First-principles data

Formula, Space group, System, Functional, Remark, Result, measured
Cd5SSe4, R3m, -, PET-OMAD-S (machine-learned potential), -, elastic constant C44 12.69 GPa; Poisson's ratio (Hill average) 0.371; longitudinal speed of sound in a polycrystal 3.624 km/s; transverse speed of sound in a polycrystal 1.640 km/s; elastic Debye temperature 182.5 K, -
MgIr2Ga, P4/mmm, -, HSE06, -, lowest optical phonon at the zone centre (negative if imaginary) 101.1 cm⁻¹, -
InPO4, I41/amd, -, PBEsol, -, hole mass (harmonic mean over directions) 3.808 m_e; shear modulus (Hill average) 62.10 GPa; Young's modulus (Hill average) 163.8 GPa; elastic constant C11 238.1 GPa; elastic constant C12 39.92 GPa, -
In5Sb3As2, C2, -, SCAN+rVV10, -, formation energy -0.2 eV/atom, -
TaNbRu4Pt2, I4/mmm, -, optPBE-vdW, -, volume 15 Å³/atom, -
Ga3BSb4, P-4m2, -, r²SCAN0, -, computed smallest direct gap 1.225 eV, -
MgCdPd3Si, R3m, uniaxial strain ε = +0.8% along [1-100], vdW-DF3-opt2, -, "density of states within about 0.2 eV of the Fermi level 0.218 states/eV per atom; energy relative to the unstrained cell 0.426 meV/atom; uniaxial stress, positive in tension 1.157 GPa", -
HfCu2, I4/mmm, -, rSCAN, doubtful: it includes the strain energy of another functional's geometry, formation energy -0.1 eV/atom, -
ZrNi2Si2, I4/mmm, in the unit cell of TaNi2Si2, PET-OMat-S (machine-learned potential), -, lowest optical phonon at the zone centre (negative if imaginary) 189.1 cm⁻¹, -
NiCu, P-6m2, in the unit cell of PdCu, PBEsol+SOC, -, magnetic moment 0.1 μB/atom, -
alpha-Ti, P63/mmc, (10-10)-plane biaxial strain: +0.5%, optB86b-vdW, -, volume 17 Å³/atom, unstrained Ti (P63/mmc): volume = 17.64 Å³/atom (diffraction)
Na2BaSiTe4, I-42m, on the lattice of Na2BaSiSe4, HSE06, -, computed smallest direct gap 1.425 eV, -